Computed values

Compound	Space group	System	measured	Method	Result
BN<sub>2</sub>Sc	C2/m, no. 12	(001) in-plane biaxial strain of +2.4%, no out-of-plane cell relaxation	-	SevenNet-l3i5 (machine-learned potential)	strain-induced change in total energy 20.11 meV per atom; ⟨σ<sub>∥</sub>⟩ (tension positive) 13.09 GPa
L10 NiZn	P4/mmm	-	-	MACE-MPA-0 (machine-learned potential)	total energy with respect to the CsCl structure type -4.11 meV per atom
tetragonal CsPb2Cl5	I4/mcm	at 3 GPa	CsPb2Cl5 (I4/mcm) at ambient pressure: volume = 30.19 Å³/atom (223 K, diffraction)	SevenNet-0+D3(BJ) (machine-learned potential)	V/N 26.6 Å³ per atom
Co<sub>4</sub>GeNi<sub>4</sub>Si<sub>3</sub>	Pm, no. 6	ε_[010] = +1%, uniaxial	-	PET-OMat-S (machine-learned potential)	strain-induced change in total energy 0.788 meV per atom; stress along the uniaxial loading direction (positive for tension) 2.302 GPa